First-principles data

Compound; Symmetry; Case; Theory; Remark; Result; experiment
tetragonal V4Co5Sb5; I-4, #82; -; DFT (PBEsol); doubtful; hole effective mass m_h* harmonically averaged over directions 1.709 m_e; -
orthorhombic W2CoAg; Pmm2, #25; -; HSE06 hybrid DFT; -; computed E_g 0.00 eV; -
Ga6NP4As; P3m1; -; MACE-MPA-0 (machine-learned potential); -; ΔE_f -0.30 eV per atom; -
cubic Sr6In2O; Fm-3m, #225; -; DFT (PBEsol); -; atomic volume 32.5 Å³ per atom; -
Y5Mo2O12; C2/m; -; SevenNet-0 (machine-learned potential); -; atomic volume 13.6 Å³ per atom; volume = 13.10 Å³/atom (diffraction)
triclinic C51H33Cl3O4S4; P1, #1; -; rVV10; -; frequency of the lowest Γ-point optical mode (negative values denote imaginary frequencies) 32.74 cm⁻¹; -
rhombohedral BeCd6Te7; R3, #146; at the lattice parameters of BeHg6Te7; DFT (PBEsol); -; bulk elastic modulus 41 GPa; -
hexagonal IrCu11; P-62m, #189; under biaxial strain of +3% in the (11-20) plane; r2SCAN meta-GGA; doubtful; total energy per atom referenced to zero strain 13.86 meV/atom; -
orthorhombic Rb2K2Mg2SnSi; Amm2, #38; at the lattice parameters of Rb2K2Cd2SnSi; DFT (PBEsol); doubtful: the gap is so narrow that the bands may be inverted; hole effective mass m_h* harmonically averaged over directions 1.128 m_e; -
trigonal In4B2P5As; P3m1, #156; -; PBEsol0; doubtful: the k-mesh, or the interpolation on it, may be too coarse; computed min. direct gap 0.550 eV; -
trigonal Ni2PdCuSn4; P-3m1, #164; -; v2-sregTM; -; DOS within ~0.2 eV of E_F 0.490 states/eV per atom; -
orthorhombic Zr4CrCN4; Imm2, #44; -; DFT (PBEsol); -; computed E_g 0.00 eV; -
orthorhombic Ti3Mo13; Amm2, #38; -; EAM (force field); without LO-TO splitting; ω_max(Γ) 320 cm⁻¹; -
MnGaAl; P42/mmc; -; AM05; -; magnetic moment per atom 0.42 Bohr magnetons per atom; -
K2CdGeSe4; I-4; -; PET-MAD-S 1.6 (machine-learned potential); -; atomic volume 30.7 Å³ per atom; -
monoclinic GeH4; C2/c, #15; -; r²SCAN+rVV10; -; total-energy difference E − E_P212121 160.1 meV/atom; -